GaTe (R3m), sheet, 1 layer; HSE06@PBE; E_vac − E_VBM: 5.66 eV [measured: GaTe (C2/m): ionisation energy 4.95 eV]
ordered Zn0.5Hg0.5Te (R3m), (11-20) surface, 4.5 Å thick film; PBE+D3(BJ); E_vac − E_VBM: 5.24 eV
polar orthorhombic hafnium(IV) oxide (Pca21), (1 0 0) surface, 10.4 Å thick film; HSEsol (remark: doubtful: the cells may differ in a second way, such as a distortion that only some of them made, so their differences needn't come from the stated change); E_vac − E_VBM: 8.35 eV
diamond-cubic Ge (Fd-3m), (111) surface, 16.4 Å film, hydrogen-capped; WC; E_vac − E_VBM: 4.33 eV
InGaSeTe (R3m), sheet, 3 layers; DFT (LDA) (remark: doubtful); E_vac − E_VBM: 4.88 eV
rock-salt strontium monotelluride, (1 1 0) surface, 9.5 Å thick film; WC; E_vac − E_VBM: 3.97 eV
ordered AlP0.5Sb0.5 (P3m1), (11-20) surface, 4.1 Å thick film; DFT-PBEsol; E_vac − E_VBM: 5.54 eV
Re2Mo2WS10 (Cm), two-dimensional crystal, 2 layers thick; PBE+D3(BJ) (remark: doubtful); E_vac − E_VBM: 4.68 eV
alpha-germanium(II) selenide, two-dimensional crystal, thickness 1 layer; DFT-PBEsol; E_vac − E_VBM: 4.54 eV [measured: GeSe (orthorhombic layered, Pnma): ionisation energy 5.48 eV (XPS)]
ordered W0.5Mo0.5O2 (Cm), two-dimensional crystal, 5 layers thick; DFT-PBE; E_vac − E_VBM: 6.33 eV
InGaS2 (Pmn21), (100) surface, 3.8 Å film; WC; E_vac − E_VBM: 5.55 eV
SnSiO4 (P-421m), (100) surface, 4.5 Å film; DFT-PBE; E_vac − E_VBM: 7.91 eV
wurtzite CdTe (P63mc), (10-10) surface, 8.1 Å film; DFT-PBE; E_vac − E_VBM: 5.34 eV [measured: CdTe (F-43m): ionisation energy 5.8 eV]
In3P2Sb (P3m1), (11-20) surface, 8.6 Å thick film; revPBE; E_vac − E_VBM: 4.74 eV
SnSi2 (I-4m2), (1 0 0) surface, H-passivated thin film, t = 8.3 Å; SCAN; E_vac − E_VBM: 4.69 eV
GeSc2S4 (I-4m2), (1 0 0) surface, 7.8 Å thick film; DFT-r2SCAN; E_vac − E_VBM: 4.72 eV